L12 HfRh3: theory against experiment

Volume: expt.: 14.96 Å³/atom (diffraction) | calculated: LAK 15.71 Å³/atom; SevenNet-l3i5 (machine-learned potential) 15.45 Å³/atom; r²SCAN+rVV10 14.86 Å³/atom; OFR2 14.81 Å³/atom; PBE+SOC 15.27 Å³/atom; optB88-vdW 15.29 Å³/atom; PBE0 14.88 Å³/atom; HSE06 14.87 Å³/atom; PBEsol 14.75 Å³/atom; PW91 15.4 Å³/atom; PET-OMat-S (machine-learned potential) 15.27 Å³/atom; AM05 14.61 Å³/atom; PBE 15.36 Å³/atom; PBE+D3 14.92 Å³/atom
Band gap: expt.: 0 eV (Cu3Au type, a metal, no gap) | calculated: RPBE 0.00 eV; PW91 0.00 eV; SCAN 0.00 eV; WC 0.00 eV; PBEsol 0.00 eV; r²SCAN+rVV10 0.00 eV; rev-vdW-DF2 0.00 eV; r²SCAN+SOC 0.00 eV; PBE+SOC 0.00 eV; LDA 0.00 eV; LAK 0.00 eV; TM 0.00 eV; PBE 0.00 eV; r2SCAN 0.00 eV
Melting point: expt.: 2278 K (quoted from Okamoto's review of the experimental Hf-Rh phase diagram) | calculated: PBEsol 2294 K; r2SCAN 2216 K